Computed values

hR24-WB3 [R-3m]
functional: r2SCAN
bulk modulus B: 300 GPa

HfCl2 [P63/mmc]
functional: r2SCAN+D4
bulk modulus B: 37 GPa

Ga5NO6 [C2/m]
functional: r2SCAN+rVV10
bulk modulus B: 161 GPa

Sc2S3 (scandium(III) sulfide) [Fddd]
functional: r2SCAN
bulk modulus B: 62 GPa

GeMnO6Te [P312]
functional: r2SCAN+U
bulk modulus B: 140 GPa

PRa5S3 [Cm]
functional: r2SCAN+rVV10
bulk modulus B: 30 GPa

Pd2Ru2Ti3 [I4/mmm]
functional: r2SCAN
bulk modulus B: 203 GPa

BiMoO5Tl [P-1]
functional: r2SCAN
bulk modulus B: 19 GPa

KDyP2O7·2H2O [P2_1/c]
functional: r2SCAN
bulk modulus B: 45 GPa

Ni2Rh3Pt3 [Im-3m]
functional: r2SCAN
bulk modulus B: 252 GPa

CaClNSr [P2_1/m]
functional: r2SCAN+rVV10
bulk modulus B: 60 GPa

Co2RuTa [P4/mmm]
functional: r2SCAN
bulk modulus B: 223 GPa

Ruddlesden–Popper O7Sn2Sr3 [Cmc2_1]
functional: r2SCAN
bulk modulus B: 137 GPa

CsGa2Pt [R-3m]
functional: r2SCAN
bulk modulus B: 44 GPa

SnS2 (tin disulfide) [Fd-3m]
functional: r2SCAN+rVV10
bulk modulus B: 47 GPa
experiment: SnS2 (berndtite, P-3m1): bulk modulus 29 GPa (single crystal, isothermal, linear P-V fit to 5 GPa, static compression)

KS6Sc3Zr2 [R-3m]
functional: r2SCAN
bulk modulus B: 84 GPa

Tl2MoO4 [C2]
functional: r2SCAN
bulk modulus B: 23 GPa

C2TaZr [P6_3/mmc]
functional: r2SCAN
bulk modulus B: 280 GPa

ordered Rb0.25Li0.75O [C2/m]
functional: r2SCAN
bulk modulus B: 28 GPa

Pb2ZrO6 [P21/c]
functional: r2SCAN
bulk modulus B: 166 GPa

3R-molybdenum disulfide
functional: r2SCAN+rVV10
bulk modulus B: 58 GPa
experiment: bulk modulus 49 GPa (3-layer polytype, powder, 300 K, synchrotron X-ray diffraction)

CuPt2Se6 [P-31m]
functional: r2SCAN+D4
bulk modulus B: 65 GPa

Ga2InTi3 [Pmma]
functional: r2SCAN
bulk modulus B: 114 GPa

CaThB4C4 [P4/mnc]
functional: r2SCAN
bulk modulus B: 177 GPa